crystal, space group, system, method, remark, highest zone-center phonon frequency [cm⁻¹], experimental value
rock-salt GaN, -, -1.5% biaxial strain in the (001) plane, SevenNet-0+D3(BJ) (machine-learned potential), without LO-TO splitting, 271, unstrained GaN (F-43m): highest zone-centre phonon = 552 cm⁻¹
zinc antimonide Zn5Sb, R32, -, PET-OMAD-S (machine-learned potential), without LO-TO splitting, 210, -
diamond (C), -, "-1.5% uniaxial strain along [110], other dimensions held", DFT (r2SCAN), without LO-TO splitting, 1365, "unstrained C (diamond, Fd-3m): highest zone-centre phonon = 1332 cm⁻¹ (single crystal, T2g, Raman)"
osbornite (TiN), -, -1.5% biaxial strain in the (001) plane, revPBE, without LO-TO splitting, 539, -
Mn6ZnGeC2, P4/mmm, -, DFT (LDA), without LO-TO splitting, 771, -
Cd4ZnSe4Te, R3m, -, MACE-MPA-0+D3(BJ) (machine-learned potential), without LO-TO splitting, 213, -
double perovskite Ba2CaTeO6, -, at 3 GPa, DFT-PBEsol, without LO-TO splitting, 756, "Ba2CaTeO6 (Fm-3m) at ambient pressure: highest zone-centre phonon = 748 cm⁻¹ (powder, Raman)"
titanium oxide TiO2, P3_221, +1.6% biaxial strain in the (0001) plane, GFN1-xTB (tight binding), without LO-TO splitting, 825, "unstrained TiO2 (rutile, P42/mnm): highest zone-centre phonon = 826 cm⁻¹ (Raman-active B2g mode)"
Li-Al compound LiAl, Fd-3m, on the lattice of LiIn, MACE-MPA-0 (machine-learned potential), without LO-TO splitting, 259, -
titanium germanide TiGe, F-43m, on the lattice of SnGe, PET-OMAD-S (machine-learned potential), without LO-TO splitting, 182, -
NaBiO2, C2/m, -, DFT-PBE, without LO-TO splitting, 495, -
Al2CS, R3m, -1% uniaxial strain along [11-20], PET-OMAD-S (machine-learned potential), without LO-TO splitting, 727, -
ordered Si0.5Ge0.5, P2_1/m, "+2% biaxial strain in the (001) plane, other dimensions held", MACE-MPA-0 (machine-learned potential), without LO-TO splitting, 391, "Si0.5Ge0.5 (diamond-type random alloy, Fd-3m): highest zone-centre phonon = 490 cm⁻¹ (film, 300 K, Raman scattering)"
ordered Hg0.5Zn0.5Te, R3m, +1.2% biaxial strain in the (11-20) plane, MACE-MPA-0 (machine-learned potential), without LO-TO splitting, 151, -
Cd3ZnSe4, Pm, at 8 GPa, DFT (LDA), without LO-TO splitting, 273, -
La3C2I, P-3m1, -, PET-OMAD-S (machine-learned potential), without LO-TO splitting, 400, -
CsSnI2Br perovskite, P4/mmm, +1.5% uniaxial strain along [100], PET-MAD-S 1.6 (machine-learned potential), without LO-TO splitting, 54, -
lead cadmium sulfide Pb2CdS3, P-3m1, -, DFT-PBE, without LO-TO splitting, 234, -
rock-salt PbSe, Fm-3m, -0.8% uniaxial strain along [110], DFT-PBEsol, without LO-TO splitting, 54, "unstrained PbSe (NaCl type, Fm-3m): zone-centre TO phonon = 44 cm⁻¹ (77 K)"
ordered Ga0.5Al0.5, R-3m, -, PET-OMAD-S (machine-learned potential), without LO-TO splitting, 248, -
HfZr2SiO8, Amm2, -, SevenNet-0 (machine-learned potential), without LO-TO splitting, 791, -
CdBrI, -, "sheet, +0.8% biaxial strain in its plane", WC, without LO-TO splitting, 168, -
potassium beryllium phosphide K4BeP2, R-3m, -, DFT-PBE, without LO-TO splitting, 844, -
SSeI4, Cmmm, at 2 GPa, rev-vdW-DF2, without LO-TO splitting, 275, -